Simulation summary

| Formula | Symmetry | System | Theory | Remark | Result | expt. |
|---|---|---|---|---|---|---|
| CuBr-IV | - | (001) in-plane biaxial strain of +0.75% | r²SCAN+D3(BJ) | - | ΔE vs. the undeformed cell 0.271 meV atom⁻¹; average in-plane stress (tensile positive) 0.353 GPa | - |
| cubic V2MnSi | #225 | - | DFT (PBEsol) | - | enthalpy of formation -0.29 eV/atom | - |
| trigonal ordered MnS0.5Se0.5 | #156 | - | DFT (PBEsol) | doubtful | enthalpy of formation -0.26 eV/atom | - |
| orthorhombic Cr3B4 | #71 | (001) in-plane biaxial strain of +2% | PET-MAD-S 1.6 (machine-learned potential) | - | ΔE vs. the undeformed cell 11.01 meV atom⁻¹; average in-plane stress (tensile positive) 10.92 GPa | - |
| Heusler Ni2MnSn | Fm-3m | - | WC | - | density of states within about 0.2 eV of the Fermi energy 0.666 states/eV per atom; average electron speed at the Fermi level 4.376 10⁵ m/s; spin polarization P close to the Fermi level -28.00 %; max. atomic spin moment ms 3.452 μ_B | - |
| trigonal Ge2SbGaTe5 | #156 | - | DFT (PBEsol) | doubtful: it includes the strain energy of another functional's geometry | enthalpy of formation -0.13 eV/atom | - |
| rhombohedral InGa4AlP6 | #146 | (0001) in-plane biaxial strain of +1% | r²SCAN+D3(BJ) | without LO-TO splitting | top zone-centre optical mode 438 cm-1 | - |
| monoclinic LiCrSSe | #8 | - | PET-OMat-S (machine-learned potential) | - | atomic volume 17.2 Å³/atom | - |
| hexagonal ordered Sn0.5Ge0.5 | #186 | - | PET-OMat-S (machine-learned potential) | without LO-TO splitting | top zone-centre optical mode 220 cm-1 | - |
| orthorhombic TiNiGeSi | #31 | - | r2SCAN meta-GGA | - | density of states within about 0.2 eV of the Fermi energy 0.285 states/eV per atom | - |
| bcc Fe | Im-3m | - | optB88-vdW | - | c12 157.3 GPa; c44 104.5 GPa; max. atomic spin moment ms 2.124 μ_B; Poisson's ratio (Hill) 0.310; longitudinal sound velocity vl (polycrystalline) 6.242 km s⁻¹; vt (polycrystal) 3.277 km s⁻¹ | C12 = 136 GPa (bcc, single crystal, 298 K), C44 = 116.5 GPa (single crystal, 298 K, adiabatic), ordered moment = 2.2 μB (bcc, for Fe, 0 K, neutron diffraction), Poisson's ratio = 0.291 (isotropic-solid value), longitudinal speed of sound = 5950 m/s (298 K, electrolytic iron), transverse speed of sound = 3.26 km/s |
| hexagonal ordered In0.5Ga0.5Se | #187 | (0001) in-plane biaxial strain of +0.8% | r²SCAN+D3(BJ) | - | electron effective mass 0.12 m0 | - |
| rhombohedral Y2In2AlN5 | #166 | (0001)-plane biaxial strain: +3%, cell clamped out of plane | DFT (PBEsol) | - | mean NN distance 2.346 Å; smallest first-neighbour distance of nitrogen 2.262 Å; maximum distance from N to its first-shell neighbors 2.408 Å | - |
| NaY3S3TeSe | P-6 | - | DFT (PBEsol) | - | electron effective mass 0.52 m0 | - |
| orthorhombic NbCr2Si6 | #21 | - | MACE-MPA-0 (machine-learned potential) | - | atomic volume 13.0 Å³/atom | - |
| AuLiAl4 | Cccm | - | revPBE | doubtful: it includes the strain energy of another functional's geometry | enthalpy of formation -0.15 eV/atom | - |
| monoclinic AgPt3Au2 | #5 | - | r2SCAN meta-GGA | - | density of states within about 0.2 eV of the Fermi energy 0.616 states/eV per atom | - |
| B3NP2 | Imm2 | +3% biaxial strain in the (100) plane, other dimensions held | DFT (PBEsol) | doubtful: the k-points may have missed a band edge, or a crossing of bands | electron effective mass 0.37 m0 | - |
| TaNbN2 | P-6m2 | - | PET-MAD-S 1.6 (machine-learned potential) | - | enthalpy of formation -1.37 eV/atom | - |
| tetragonal TiWO4 | #119 | (001)-plane biaxial strain: -2.25%, cell clamped out of plane | DFT (PBEsol) | - | calculated energy band gap 0.00 eV | - |
| orthorhombic Bi2InN3 | #71 | - | rSCAN | - | density of states within about 0.2 eV of the Fermi energy 0.058 states/eV per atom | - |
| hexagonal BaHfNi4Al6 | #191 | (0001) in-plane biaxial strain of +2.4% | SevenNet-0 (machine-learned potential) | - | atomic volume 16.8 Å³/atom | - |
| trigonal GaIn2N2As | #156 | - | TPSS | - | calculated energy band gap 0.00 eV | - |
| cubic BiI | #221 | - | PBE+D3(BJ) | - | atomic volume 31.5 Å³/atom | BiI (C2/m): volume = 39.78 Å³/atom (diffraction) |